DFT results

With r2SCAN, we obtain for Nb2InS4 (Imm2) (wavelength: 1240, thickness: 10) a least plasma energy over polarisations of 0.31 eV, a ratio of the second-greatest to the greatest of the three principal plasma energies of 0.91, a reflectance at 1240 nm of 26 %, a plasmonic quality −ε1/ε2 at 1240 nm of 0.00, a lightness L* of 66 and a redness a* of 1. With r2SCAN, we obtain for a (0001)-oriented surface of Cd4RbP3 (R-3m) a surface energy of 0.4 J/m2. With vdW-DF-cx, we obtain for NaKSe (Pnma) a density of 2.78 g/cm³ and an energy above competing phases of -41 meV/atom. With r2SCAN+rVV10, we obtain for a (21-30)-oriented surface of wurtzite InSb a surface energy of 0.5 J/m2. With HSE06, we obtain for TiBaOF4 (Pca2_1) a calculated least direct gap of 6.04 eV, a calculated band gap with spin-orbit coupling of 6.03 eV, a density of 4.21 g/cm³ and an energy above competing phases of 40 meV/atom. With Boltzmann equation in r2SCAN+U, with Ca's mass set to 24.3, we obtain for CaNb4VO12 (P1) (temperature: 300, mass of: Ca, mass: 24.3) (remark: without scattering by spins) a mean lattice thermal conductivity at 300 K by the Boltzmann equation in r2SCAN+U, with one element's mass changed of 3.61 W/(m K), a lattice thermal conductivity in its best direction at 300 K by the Boltzmann equation in r2SCAN+U, with one element's mass changed of 4.29 W/(m K), a lattice thermal conductivity in its worst direction at 300 K by the Boltzmann equation in r2SCAN+U, with one element's mass changed of 2.84 W/(m K), a ratio of the best direction's lattice thermal conductivity to the worst's at 300 K by the Boltzmann equation in r2SCAN+U, with one element's mass changed of 1.51, a mean lattice thermal conductivity with one isotope of each element at 300 K by the Boltzmann equation in r2SCAN+U, with one element's mass changed of 3.61 W/(m K) and a lattice thermal conductivity along a at 300 K by the Boltzmann equation in r2SCAN+U, with one element's mass changed of 4.18 W/(m K). With perturbation theory (r2SCAN), we obtain for half-Heusler NiScSb an electronic permittivity, as AMSET was given it of 16.6. Calculations on Zr2ScN3 (Immm) with r2SCAN yield a volume of 12 Å³/atom. In the lab, CaMoO4 (I41/a) shows a highest zone-centre phonon of 880 cm⁻¹ (scheelite, powder, Raman). With HSE06, we obtain for scheelite-type CaMoO4 (I41/a) (remark: without LO-TO splitting) a highest zone-center phonon of 927 cm-1. Calculations on BiAlTeO6 (P312) (temperature: 300) with HSE06 yield a lattice thermal conductivity in its best direction at 300 K by the Boltzmann equation in HSE06 of 6.61 W/(m K), a mean lattice thermal conductivity with one isotope of each element at 300 K by the Boltzmann equation in HSE06 of 6.05 W/(m K), a share of the heat-carrying phonons' scattering that is by four-phonon collisions at 300 K by the Boltzmann equation in HSE06 of 8.7 %, a free path beyond which half of the heat is carried at 300 K by the Boltzmann equation in HSE06 of 15.8 nm, a lattice thermal conductivity along a at 300 K by the Boltzmann equation in HSE06 of 6.61 W/(m K) and a lattice thermal conductivity along b at 300 K by the Boltzmann equation in HSE06 of 6.61 W/(m K). With GW (G₀W₀@r2SCAN), we obtain for In2Si2O7 (C2/m) (start: r²SCAN) a calculated band gap of 5.7 eV. With r2SCAN+rVV10, we obtain for La3AsO (Pm-3m) a formation energy of -1.7 eV/atom. Calculations on In2Ag2GeS6 (Cc) with r2SCAN yield a volume of 24 Å³/atom. With r2SCAN, we obtain for GeS2 (I-42d) an electronic permittivity of 5.32, a lowest optical vibration at Γ of 102 cm⁻¹, a highest vibration at Γ, with the longitudinal shift of 420 cm⁻¹ and a mean frequency of the polar vibrations of 179 cm⁻¹. Calculations on orthorhombic RuScSi with r2SCAN yield a formation energy of -0.9 eV/atom. With r2SCAN, we obtain for ordered Mg0.75Zn0.25Te (I-42m) a magnetic moment of 0.0 μB/atom.